Computed values

chalcopyrite AgAlS2, under an applied pressure of 3 GPa by OFR2 -> volume 20.1 Å³/atom; vs experiment: AgAlS2 (I-42d) at ambient pressure: volume 20.80 Å³/atom (diffraction)
ScWO4 [No. 88] by GGA-PBEsol -> volume 10.7 Å³/atom
C4H11NO2 [P21/c], at 4.5 GPa by CHGNet 0.3.0+D3(BJ) (machine-learned potential) (remark: without LO-TO splitting) -> highest zone-center phonon frequency 3369 cm-1
MgCrMn2B4 [No. 47] by WC -> density of states within about 0.2 eV of the Fermi level 0.448 states/eV per atom
CsAlSe2 [No. 71], under an applied pressure of 8 GPa by revTPSS -> median energy of the optical transitions 6.457 eV
LaPtPdIn [No. 186] by MACE-MPA-0 (machine-learned potential) -> shear modulus (Hill average) 31.92 GPa, Young's modulus (Hill average) 83.57 GPa, elastic constant C11 128.8 GPa, elastic constant C12 64.80 GPa, elastic constant C13 44.46 GPa, elastic constant C33 102.2 GPa
Ta3NbRu2 [No. 1] by GGA-PBEsol (remark: doubtful: the cells may differ in a second way, such as a distortion that only some of them made, so their differences needn't come from the stated change) -> density of states within about 0.4 eV of the Fermi level 0.735 states/eV per atom, energy relative to the Amm2 order -2.036 meV/atom
HfTi2N3 [P21/m] by MACE-MPA-0 (machine-learned potential) -> formation energy -1.78 eV/atom
HfZrGeO6 [No. 156] by GGA-PBEsol -> volume 10.2 Å³/atom
HfTi4MoSi4 [No. 83], +1.2% strain applied along the [110] axis by r2SCAN meta-GGA -> volume 15.4 Å³/atom
Ta3B4 [Immm] by SCAN -> density of states within about 0.2 eV of the Fermi level 0.256 states/eV per atom
wurtzite BeTe by WC -> elastic constant C33 138.4 GPa, elastic constant C44 33.00 GPa, Poisson's ratio (Hill average) 0.227, longitudinal speed of sound in a polycrystal 4.712 km/s, transverse speed of sound in a polycrystal 2.799 km/s, elastic Debye temperature 328.8 K
TiRuRhAl [No. 216], +2.4% (110) biaxial strain, out-of-plane dimension fixed by GGA-PBEsol -> density of states within about 0.2 eV of the Fermi level 0.081 states/eV per atom, energy relative to the unstrained cell 24.43 meV/atom, mean in-plane stress, positive in tension 11.29 GPa
CoNiZnO4 [No. 74], under an applied pressure of 5 GPa by HSE06 hybrid DFT -> largest spin moment on one atom 0.874 μB
Sn5Si2C7 [R3m] by r2SCAN+rVV10 -> volume 14.3 Å³/atom
TiTaMn4 [No. 216] by LAK (remark: doubtful: it includes the strain energy of another functional's geometry) -> formation energy 0.19 eV/atom